DFT results

- antiperovskite Ca3NBi (Pm-3m): PBE+D3 volume 22.9 Å³/atom; vs expt.: volume = 23.36 Å³/atom (diffraction)
- 1T-SnS2, +1.6% (0001) biaxial strain: PBE+D3(BJ) volume 22.9 Å³/atom